Calculated properties

Task: estimate the HSEsol result for löllingite (iron diarsenide).
Answer: calculated bandgap energy 1.28 eV
Experimentally, it has a band gap of 0.22 eV.

Task: estimate the DFT-PBEsol result for ordered Zn₀.₅Cd₀.₅O (space group P4/mmm, no. 123).
Answer: atomic volume 11.5 Å3/atom

Q: What does SCAN give for Co₂Ir (space group I4/mmm, no. 139) (under an applied pressure of 10 GPa)?
A: The N(E) within ~0.4 eV of EF is 1.025 states/eV per atom and the maximum local spin moment is 1.829 Bohr magnetons.

Task: estimate the EAM (force field) result for Ti2Mo9Cu (space group C2/m) (+2.25% shear strain between [100] and [001]).
Answer: E_strain 2.559 meV per atom and stress in shear 2.311 GPa

Q: What does DFT-PBEsol give for zinc sulfate (ZnSO₄) (space group F4̄3m, no. 216) (under an applied pressure of 1.5 GPa)?
A: The atomic volume is 19.4 Å3/atom.
Experimentally, ZnSO4 (Pnma) at ambient pressure has a volume of 11.48 Å³/atom (diffraction).

Task: estimate the DFT-PBEsol result for perovskite barium zirconium sulfide (+1% equibiaxial strain in (100)) (remark: without LO-TO splitting).
Answer: highest phonon wavenumber at q = 0 (without LO–TO splitting) 360 cm^-1

Task: estimate the DFT-PBE result for an atomically thin sheet of ordered W₀.₂₅Mo₀.₇₅S₀.₂₅Se₁.₇₅.
Answer: hole effective mass (harmonic mean over directions) 0.581 m0

Task: estimate the DFT-PBE result for CdZn₂Se₃ (space group P3m1, no. 156).
Answer: density 5.183 g/cc, average nearest-neighbor distance 2.513 Å, length of lattice vector a 4.159 Å, c lattice constant 10.27 Å and average Se-site bond length (4 nearest neighbors) 2.556 Å

Q: What does MACE-MPA-0 (machine-learned potential) give for Li₃ScAs₂Mo₂O₁₄ (space group P1̄, no. 2) (remark: without LO-TO splitting)?
A: The highest phonon wavenumber at q = 0 (without LO–TO splitting) is 900 cm^-1.

Task: estimate the MACE-MPA-0 (machine-learned potential) result for rhombohedral Ba₂BiTaO₆ (-2% equibiaxial strain in (0001)).
Answer: E_strain 9.046 meV per atom and average in-plane normal stress (+ tensile, − compressive) -4.312 GPa

Task: estimate the PET-OMAD-S+D3(BJ) (machine-learned potential) result for HfCl4 (space group P2/c) (-0.5% uniaxial strain along [001]).
Answer: E_strain 0.070 meV per atom and tension-positive uniaxial stress -0.185 GPa

Task: estimate the rev-vdW-DF2 result for NbMoSe₂Te₂ (space group P6̄m2, no. 187).
Answer: enthalpy of formation -0.57 eV/atom

Q: What does SevenNet-0 (machine-learned potential) give for RuCoAl₂ (space group P4/mmm, no. 123) (remark: without LO-TO splitting)?
A: The highest phonon wavenumber at q = 0 (without LO–TO splitting) is 359 cm^-1.

Task: estimate the DFT-PBEsol result for wurtzite aluminum nitride (space group P6₃mc, no. 186) (-2.4% equibiaxial strain in (101̄0)).
Answer: hole effective mass (harmonic mean over directions) 0.653 m0, E_strain 15.09 meV per atom and average in-plane normal stress (+ tensile, − compressive) -9.774 GPa

Q: What does PBE+D3(BJ) give for 1T-tin diselenide (-1% axial strain in the [11̄00] direction)?
A: The mean strain normal to the load axis is 0.324 %.

Q: What does DFT-PBE give for CoCu (space group P4/nmm) (remark: without LO-TO splitting)?
A: The highest phonon wavenumber at q = 0 (without LO–TO splitting) is 266 cm^-1.

Q: What does MACE-MPA-0 (machine-learned potential) give for kappa-Hf₉W₄S (-1% equibiaxial strain in (0001))?
A: The E_strain is 2.215 meV per atom and the average in-plane normal stress (+ tensile, − compressive) is -1.756 GPa.

Task: estimate the DFT-PBEsol result for Nb₅MoC₃N₃ (space group P3m1, no. 156) (+1.5% equibiaxial strain in (0001)).
Answer: N(E) within ~0.4 eV of EF 0.459 states/eV per atom

Task: estimate the r²SCAN+rVV10 result for simple cubic bismuth (space group Pm3̄m, no. 221).
Answer: atomic volume 34.0 Å3/atom
As measured, Bi (R-3m) has a volume of 34.99 Å³/atom (4 K, diffraction).

Q: What does DFT-PBEsol give for ordered BaTi₀.₅Zr₀.₅O₃ (space group P4/mmm, no. 123)?
A: The atomic volume is 13.6 Å3/atom.

Task: estimate the SevenNet-0 (machine-learned potential) result for tantalum pentoxide (Ta₂O₅) (space group Pmmn, no. 59) (under an applied pressure of 3 GPa).
Answer: atomic volume 14.0 Å3/atom
When Ta2O5 (Pmmm) at ambient pressure is measured, the volume is 12.73 Å³/atom (diffraction).

Q: What does MACE-MPA-0 (machine-learned potential) give for ordered In₀.₅Ga₀.₅Sb (space group P3m1, no. 156)?
A: The Voigt–Reuss–Hill shear modulus is 20.87 GPa, the E_Hill is 54.14 GPa, the C11 is 77.83 GPa, the C12 is 29.66 GPa, the C13 is 24.99 GPa and the C33 is 85.44 GPa.

Task: estimate the rev-vdW-DF2 result for HfSnP₂I₂ (space group Pm, no. 6).
Answer: atomic volume 29.9 Å3/atom

Q: What does DFT-r2SCAN give for ordered MnS₀.₅Se₀.₅ (space group P6̄m2, no. 187)?
A: The net magnetic moment μ is 0.00 μB/atom.